Simulation summary

With a learned potential, harmonic, on a structure that the potential relaxed and DFT didn't, we obtain for TiTcRuSb in P4/nmm, No. 129 (element: Sb) a wavenumber of the lowest-lying q = 0 optical phonon computed with an ML potential (negative for an unstable mode) of 131 cm^-1, a MLIP highest zone-center phonon frequency without the non-analytical correction of 307 cm^-1, a lowest vibrational wavenumber among modes that double the unit cell (machine-learned force field, negative when imaginary) of 89 cm^-1, a largest imaginary phonon frequency from a machine-learning potential (given as negative, 0 if none) of 0 cm^-1, a MLIP maximum phonon frequency of 326 cm^-1 and an average phonon frequency from a machine-learning interatomic potential of 201 cm^-1.
Calculations on NaCa in Pm-3m with r²SCAN yield a mass per unit volume of 1.32 g/cm3, a ΔE vs. competing phases of 78 meV per atom, an atomisation energy per atom of 1.50 eV atom⁻¹ and a DOS at E$_{F}$ of 0.73 per eV per atom.
With r2SCAN, of the electrons alone, at long wavelengths, we obtain for RbLu$_{2}$F$_{7}$ in Cmmm, No. 65 an index of refraction (n) of 1.469 and a birefringence Δn of 0.011.
With r²SCAN, we obtain for TcOsAl$_{2}$ in Fm$\bar{3}$m, No. 225 a net magnetization of 0.00 μ_B/atom.
With r²SCAN, we obtain for tetragonal La-1111 a largest principal effective mass of holes of 44.97 m_0, an energy separation between the highest and second-highest valence bands at the VBM k-point of 0.77 eV, a closest approach in energy of the next band to the lowest conduction band in the vicinity of the CBM of 0.13 eV and a closest approach in energy of the top valence band to the next lower band around the VBM of 0.63 eV.
With GGA-PBEsol, we obtain for DyScCuAg3 in P4mm a mean linear thermal expansion coefficient at room temperature (full QHA, PBEsol) of 15.4 ×10⁻⁶ K⁻¹, a fraction of the positive thermal expansion canceled by negative-Grüneisen modes at room temperature (PBEsol) of 0.0 % and a mismatch in average coefficient of linear thermal expansion (CLTE) at room temperature against a reference of 21 × 10⁻⁶/K (PBEsol) of 6.9 ×10⁻⁶ K⁻¹.
Calculations on TlHS in Cmc2$_{1}$, No. 36 with HSE06+D3 yield a calculated band-gap energy of 1.76 eV.
Calculations on LaIrSi in I41md with r²SCAN yield a volume of 21.8 Å³/atom. Measurements on LaIrSi (P213) find a volume of 21.47 Å³/atom (diffraction).
With r2SCAN+rVV10, we obtain for TlTaBr$_{5}$Cl$_{3}$ in P1, No. 1 an E$_{f}$ of -1.05 eV atom⁻¹.
Calculations on NaHg2InO4 in C2/m with an optimally tuned hybrid with spin-orbit coupling yield a calculated band-gap energy of 3.21 eV.
Calculations on Na$_{2}$GeS$_{3}$ in Cmc2$_{1}$, No. 36 with r²SCAN yield a volume of 25.0 Å³/atom.
Calculations on InGa$_{3}$Se$_{2}$S$_{2}$ in P3m1, No. 156 (start: r²SCAN) with GW (G0W0 from r2SCAN) yield a calculated band-gap energy of 2.09 eV.
With GGA-PBEsol, we obtain for CaSbTe$_{2}$ in P4/mmm, No. 123 a volume of 31.0 Å³/atom.
Calculations on otavite (cadmium carbonate) in R$\bar{3}$c, No. 167 with r²SCAN yield an E$_{f}$ of -1.51 eV atom⁻¹. In the lab, it shows a formation enthalpy of -751 kJ/mol (298 K).
With r²SCAN, we obtain for YZnGe in P6$_{3}$/mmc, No. 194 a calculated band-gap energy of 0.00 eV.
Calculations on BiBr2Cl in C2/m with r2SCAN+D4 yield a net magnetization of 0.00 μ_B/atom.
With r2SCAN+rVV10, we obtain for PdSiS in Pca2$_{1}$, No. 29 a volume of 16.3 Å³/atom.
Calculations on ZrCoH3 in Cmcm with r²SCAN yield a maximum phonon frequency ω$_{max}$ at the Gamma point (no NAC) of 1480 cm^-1, a wavenumber of the softest optical phonon of 141 cm^-1 and a H vibrational wavenumber (in phase with its own images) of 1130 cm^-1.
With r²SCAN, we obtain for ErScWO$_{6}$ in P312, No. 149 a volume of 12.5 Å³/atom.
Calculations on B2 YRh in Pm$\bar{3}$m, No. 221 with r²SCAN yield an E$_{f}$ of -0.87 eV atom⁻¹. Experimentally, YRh (Pm-3m) has a formation enthalpy of -152 kJ/mol (298 K, high temperature calorimetry).
With r²SCAN, we obtain for kyawthuite (bismuth antimonate) in C2/c, No. 15 a B$_{0}$ of 99 GPa.
Calculations on AgTaS$_{3}$ in Cmcm, No. 63 with r2SCAN+rVV10 yield a volume of 18.4 Å³/atom. As measured, it has a volume of 18.39 Å³/atom (diffraction).
With PBEsol, at 300 K with vibrations, we obtain for orthorhombic NiGe in Pnma a mean atomic volume at room temperature from the PBEsol functional with lattice vibrations of 13.26 Å³/atom. In experiments on NiGe (Pnma), the volume is 13.40 Å³/atom (diffraction).
Calculations on RbB5C in Pm (gap: G0W0, wavelength: 1550, thickness: 500) with r2SCAN with independent particles and G0W0's gap yield a spread in the absorption edge across light polarizations of 0.82 eV, an α(1550 nm) of 0.00 per μm, a theoretical maximum solar cell efficiency for a film 500 nm thick of 4.0 % and a high-frequency dielectric constant ε$_{∞}$ in the independent-particle approximation of 5.78.